1. rhombohedral ordered PbS0.5Se0.5 (R-3m): MS0 theoretical band gap 0.56 eV [experiment: PbS0.5Se0.5 (alloy, Fm-3m): band gap 0.33 eV (300 K)]
2. tetragonal intermetallic Ni2CuSn (I4/mmm), (001)-plane biaxial strain: +2%: DFT (PBEsol) density of states within about 0.2 eV of the Fermi level 0.601 states/eV per atom, mean Fermi velocity 5.078 10⁵ m/s, energy relative to the unstrained cell 1.588 meV/atom, mean in-plane stress, positive in tension 0.551 GPa
3. tetragonal rubidium magnesium antimonide (RbMg4Sb3) (P4/mmm), at 2 GPa: MS2 volume 28.9 Å³ per atom
4. tetragonal intermetallic Nb4Mo (I4/m), (001)-plane biaxial strain: -1%: DFT (r2SCAN) density of states within about 0.2 eV of the Fermi level 1.127 states/eV per atom, energy relative to the unstrained cell 2.519 meV/atom, mean in-plane stress, positive in tension -2.389 GPa
5. cubic rubidium rhodium hydride (Rb3RhH6) (Fm-3m): DFT (PBEsol) (remark: without LO-TO splitting) top optical phonon 1937 cm⁻¹
6. rhombohedral ordered In0.6Ga0.2Al0.2P (R3m): r2SCAN+D4 hole mass (harmonic mean over directions) 0.244 m_e
7. CuAu-ordered CuInS2 (P-4m2): DFT (r2SCAN) lattice constant a 3.932 Å, lattice constant c 5.488 Å, density 4.745 g/cm³, mean distance to the nearest neighbour 2.357 Å, shortest distance from S to its first shell of neighbours 2.313 Å, longest distance from S to its first shell of neighbours 2.489 Å [experiment: a = 3.932, c = 5.498 Å (single crystal, single-crystal X-ray diffraction); CuInS2 (chalcopyrite, I-42d): density 4.75 g/cm³]
8. ilmenite-type MnNiO3 (R-3): optB88-vdW+U net moment 0.20 μB per atom [experiment: saturation moment per atom 0.14 μB (ilmenite, approximate, per formula unit)]
9. zinc-blende SiGe (F-43m), at 3 GPa: Tersoff (force field) volume 20.6 Å³ per atom
10. trigonal Ta2CO (P3m1), in the Ta2CN lattice: DFT (PBEsol) resistivity times mean free path, ρλ (in the basal plane) 39.63 10⁻¹⁶ Ω m², resistivity times mean free path, ρλ (along c) 53.46 10⁻¹⁶ Ω m²
11. tetragonal calcium platinum gold nitride (Ca2PtAuN) (P4/mmm): SevenNet-l3i5 (machine-learned potential) energy of formation -0.78 eV per atom
12. titanite-type CaAlSiO4F: mBEEF theoretical band gap 6.37 eV